Within DFT-HSE06, MgZn2N2 [I-4m2] is found to have a formation enthalpy of -0.26 eV/atom.
Within vdW-DF-cx, ScSbSe3 [R3m] is found to have a formation enthalpy of -0.98 eV/atom.
NbMnB4 [Immm] was studied in DFT-r2SCAN, where its formation enthalpy equals -0.50 eV/atom.
Within DFT-r2SCAN, NiIr2Sn3 [P-6m2] is found to have a formation enthalpy of -0.05 eV/atom.
Within r²SCAN+U, Na2ZrO3 (sodium metazirconate) [C2/m] (without spin polarization) is found to have a formation enthalpy of -2.88 eV/atom. In experiments on Na2ZrO3 (C2/c), the formation enthalpy is -1686 kJ/mol (powder, 298.15 K, hydrofluoric-acid solution calorimetry).
NaLaAl4Si4 [P-3m1] was studied in DFT-r2SCAN, where its formation enthalpy equals -0.26 eV/atom.
MgNiSc6O12 [R-3] was studied in DFT-r2SCAN, where its formation enthalpy equals -3.32 eV/atom.
Within DFT-HSE06, TlScTe2 [R-3m] is found to have a formation enthalpy of -1.08 eV/atom.
Within DFT-r2SCAN, Li2La2Pr4Ga [Amm2] is found to have a formation enthalpy of -0.06 eV/atom.
Within DFT-HSE06, Mn3NbO8 [C2/m] is found to have a formation enthalpy of -1.97 eV/atom.
Within vdW-DF-cx, GaSe2 [Pnnm] is found to have a formation enthalpy of -0.39 eV/atom.
Within r²SCAN+rVV10, RuPt2 [P4/nmm] is found to have a formation enthalpy of -0.02 eV/atom.